Calculated properties

- SnGe₂Se₃ in P2₁/m, No. 11: DFT-LDA (remark: doubtful: the gap is so narrow that the bands may be crossed or inverted) calculated band gap Eg 0.07 eV
- GdPdAl in P-62m: PBEsol+SOC calculated band gap Eg 0.00 eV
- CsS₃Br in R3m, No. 160: DFT (PBEsol) calculated band gap Eg 1.38 eV
- antimony trioxide (Sb₂O₃) in P4̄2₁c, No. 114: DD-r2SCANH calculated band gap Eg 3.95 eV; vs observed: Sb2O3 (Fd-3m): optical gap 4.0 eV (roughly, for indirect transitions, at an unstated temperature, by optical measurements)
- C₃IN in P2₁/m, No. 11, at p = 3 GPa: DD-r2SCANH calculated band gap Eg 4.27 eV
- PbHg4S3Se2 in I4mm: HSE06 hybrid DFT calculated band gap Eg 0.00 eV
- GeSi7 in I-42m: HSE06@PBE calculated band gap Eg 1.04 eV
- Zr₄GaCdC₂ in P6̄m2, No. 187: LAK calculated band gap Eg 0.00 eV
- Rb₄AgI₅ in Immm, No. 71: TPSSh calculated band gap Eg 3.31 eV
- ScFe₂AlO₆ in P4/mmm, No. 123: HSEsol calculated band gap Eg 0.00 eV
- Fe₅B₂Si in I4/mcm, No. 140, at p = 3 GPa: DFT (PBEsol) calculated band gap Eg 0.00 eV; vs observed: Fe5B2Si (I4/mcm) at ambient pressure: band gap 0 eV (metallic, no gap)
- Ta2SnSe4 in Imm2, +3.6% biaxial strain in the (100) plane: DFT-LDA calculated band gap Eg 0.00 eV
- IrTi7 in Fm-3m: r2SCAN meta-GGA calculated band gap Eg 0.00 eV
- ScSbSe₃, freestanding sheet: DFT (PBEsol) calculated band gap Eg 1.10 eV
- C₄H₁₂I₄N₂ in P1̄, No. 2, at p = 1.5 GPa: mTASK calculated band gap Eg 2.69 eV
- Ba₂GaO₃Br in P4/nmm, No. 129: DFT (PBEsol) calculated band gap Eg 1.75 eV
- Zr₆PdBi₂ in P6̄2m, No. 189: DFT (PBEsol) calculated band gap Eg 0.00 eV
- Li₂SrSnSe₄ in I4̄2m, No. 121: HSE06 hybrid DFT calculated band gap Eg 2.65 eV
- C₈H₆N₂S₆ in P2₁/c, No. 14, at p = 0.5 GPa: HSE12s calculated band gap Eg 1.07 eV
- tungsten diselenide (WSe₂) in P6̄m2, No. 187, at p = 8 GPa: HSEsol calculated band gap Eg 1.43 eV; vs observed: WSe2 (P-6m2): optical gap 1.66 eV (film, 1 layer, 300 K, micro-photoluminescence)
- SrSn₂NiF₈ in P2/m, No. 10: HISS calculated band gap Eg 3.86 eV
- hexagonal PtSn, +2.4% shear, axes [112̄0] and [11̄00]: DFT-LDA calculated band gap Eg 0.00 eV; vs observed: unstrained PtSn (B8_1, P63/mmc): band gap 0 eV (a metal, no gap)
- Rb₂PdPtO₄ in Amm2, No. 38, -2.4% (100) biaxial strain: r2SCAN meta-GGA calculated band gap Eg 0.00 eV
- Ba₂C₃ in Pnnm, No. 58: HSE06 hybrid DFT calculated band gap Eg 1.34 eV
- Al2TaC2 in Imm2: HSE06 hybrid DFT calculated band gap Eg 0.00 eV
- MnRhNiGa in Pmmm: PBEsol+SOC calculated band gap Eg 0.00 eV
- InSc3N4 in R3m, +2.4% biaxial strain in the (0001) plane: evGW0@r2SCAN calculated band gap Eg 2.54 eV
- Mo2In2C in P63/mmc, +2% biaxial strain in the (0001) plane, other dimensions held: DFT (PBEsol) calculated band gap Eg 0.00 eV
- Hf₄CN in I4₁md, No. 109: DFT-LDA calculated band gap Eg 0.00 eV
- Nb2TiGeC4 in P3m1, on the lattice of Nb2TiSiC4: HSE06 hybrid DFT calculated band gap Eg 0.00 eV
- PbSnSSe in Pmm2: HSE06 hybrid DFT calculated band gap Eg 0.92 eV
- Ba₄RhAg₃ in R3̄m, No. 166: mBEEF calculated band gap Eg 0.00 eV